Task: estimate the r2SCAN meta-GGA result for V4RuC3 (space group R-3m).
Answer: magnetic moment per atom 0.00 μB/atom

Q: What does GGA-PBE give for NpOsZn (space group R3m)?
A: The highest magnetic moment on any atom is 3.33 μ_B, the magnetisation μ0M is 0.00 T, the Fermi-level spin polarization magnitude is 0.0 % and the energetic preference for ferromagnetism over the lowest-lying alternative ordering is -14 meV per magnetic atom.

Task: estimate the r2SCAN meta-GGA result for cubic NiRuBe2 (space group Fm-3m).
Answer: G 108 GPa and Young modulus 278 GPa

Q: What does r2SCAN meta-GGA give for monoclinic CrCoSiP (space group P21)?
A: The volume per atom is 11.3 Å3/atom.

Q: What does HSE06+D3 give for monoclinic Fe2O3 (diiron trioxide) (space group C2/m)?
A: The calculated minimum direct band gap is 3.20 eV and the ρ is 4.90 g/cm^3.
In the lab, Fe2O3 (corundum, R-3c) shows a smallest direct gap of 2.58 eV (photoelectrochemical spectral response). In the lab, Fe2O3 (hematite, R-3c) shows a density of 5.12 g/cm³.

Task: estimate the r2SCAN meta-GGA result for orthorhombic PN2H (phosphorus nitride imide) (space group P212121).
Answer: total (electronic + ionic) dielectric constant 6.4

Q: What does r2SCAN meta-GGA give for hexagonal RhBe3 (space group P63/mmc) (NM calculation)?
A: The ΔEf is -0.46 eV atom⁻¹.

Task: estimate the r2SCAN meta-GGA result for WRePt2 (space group Cmcm).
Answer: magnetic moment per atom 0.00 μB/atom

Task: estimate the r2SCAN meta-GGA result for tetragonal MgV2Rh4Pd5 (space group P4/mmm).
Answer: magnetic moment per atom 0.00 μB/atom

Task: estimate the HSEsol result for tetragonal Mg4CdS5 (space group I4/m).
Answer: volume per atom 17.8 Å3/atom

Task: estimate the r2SCAN meta-GGA result for BaBeSiO4 (space group P213).
Answer: ΔEf -3.18 eV atom⁻¹

Task: estimate the GGA-PBE result for monoclinic LiBeN (space group P21/c).
Answer: volume per atom 8.6 Å3/atom
Experimentally, LiBeN (P21/c) has a volume of 8.58 Å³/atom (diffraction).

Task: estimate the r2SCAN+rVV10 result for monoclinic ZnAl2Te4 (zinc aluminum telluride) (space group P21/m).
Answer: calculated band gap 1.70 eV

Task: estimate the HSEsol result for monoclinic KY2InS4 (space group C2/m).
Answer: ΔEf -1.85 eV atom⁻¹

Q: What does GGA-PBE give for orthorhombic RbNa2BO3 (space group Pmmn)?
A: The ΔEf is -1.95 eV atom⁻¹.

Task: estimate the r2SCAN meta-GGA result for cubic Y2PtTl (space group Fm-3m).
Answer: ρ 10.02 g/cm^3, ΔE vs. competing phases 134 meV per atom, cohesive energy of the solid 4.79 eV atom⁻¹ and density of states at the Fermi energy 0.60 per eV per atom